Simulation summary

When unstrained BaO (Fm-3m) is measured, the band gap is 3.95 eV.
Q: What does DD-PBE0 give for rock-salt BaO (under +4.5% shear between [001] and [110]) (remark: doubtful: differences from other cells or methods may come from unequal k-meshes, smearings or other settings)?
A: The calculated bandgap energy is 3.9 eV.

Q: What does HSE06 give for Rb2BiSbO4 (space group C2) (remark: doubtful: it includes the strain energy of another functional's geometry)?
A: The ΔE_mix vs. C2/c RbSbO2 and C2/c RbBiO2 is 1.004 meV/atom.

Q: What does rSCAN give for CaPtAs (space group P-6m2) (on the lattice of LaPtAs)?
A: The D(E) averaged from about 0.2 eV below to about 0.2 eV above E_F is 0.452 states/eV per atom and the avg. Fermi velocity v_F is 6.267 10⁵ m/s.

Q: What does LDA give for PdCo3GeSi3 (space group R3) (remark: doubtful: it includes the strain energy of another functional's geometry)?
A: The ΔE_f is -0.5 eV/atom.

Q: What does PBEsol+D3 give for MgGeN2 (space group R-3m)?
A: The electron effective mass m* is 0.39 mₑ.

Q: What does PET-OMAD-S (machine-learned potential) give for cuprite (Cu2O) (under uniaxial strain of +2.25% in the [111] direction, other dimensions fixed)?
A: The strain energy is 2.210 meV/atom and the longitudinal stress in uniaxial tension (+) or compression (−) is 2.022 GPa.

Task: estimate the OFR2 result for ordered Zr2.5Ti0.5Sn (space group I4/mmm).
Answer: average volume per atom 21 Å³ per atom

Task: estimate the rVV10 result for TiSnPtS6 (space group R3) (ε_biax = +2.4% in the (0001) plane).
Answer: average volume per atom 22 Å³ per atom